crystal & space group & system & experiment & functional & remark & net magnetization [Bohr magnetons per atom] \\
\hline
Ir3PtCoNi & Pc & 2:2 superlattice & - & GGA-PBEsol & - & 0.5 \\
PtNi4 & I4/m & - & - & r²SCAN & - & 0.7 \\
Fe6AlGa & P4/mmm & 1 + 1 superlattice & - & WC & - & 1.5 \\
CaFeRuNi3 & P6/mmm & 2:2 superlattice & - & r²SCAN & - & 1.1 \\
Ti2FeRh & Fm-3m & - & - & r²SCAN & - & 0.2 \\
Fe4Co2SiGe & P-4m2 & 1 + 1 superlattice & - & LAK & - & 1.5 \\
MnAsTe2 & R-3m & 1:1 superlattice & - & WC & - & 1.1 \\
TaNbFe2Ni4 & P4/mmm & 1:1 superlattice & - & OFR2 & - & 0.2 \\
FePtCo2Mn4Pd4 & P1 & 2:2 superlattice & - & GGA-PBEsol & not the ground state & 1.9 \\
ordered Fe3Si0.5Ge0.5 & P-4m2 & 2:2 superlattice & - & r²SCAN & - & 2.0 \\
Sn2MoWO8 & Imm2 & 1 + 1 superlattice & - & GGA-PBEsol & - & 0.2 \\
NpAl2 & P6/mmm & - & NpAl2 (Fd-3m): saturation moment per atom 0.4033 μB (bulk magnetization) & PBEsol+SOC & - & 1.0 \\
Sr2FeRuO6 & Fm-3m & - & - & OFR2 & - & 0.5 \\
SrEu2Bi2 & P-3m1 & - & - & GGA-PBEsol & - & 2.8 \\
Fe3CuBi2Sb2Te4 & P1 & 2:2 superlattice & - & HISS & not the ground state & 0.7 \\
CoNi & P4/nmm & 4:4 superlattice & Co0.5Ni0.5 (alloy, Fm-3m): saturation moment per atom 1.14 μB & PBEsol+SOC & - & 1.1 \\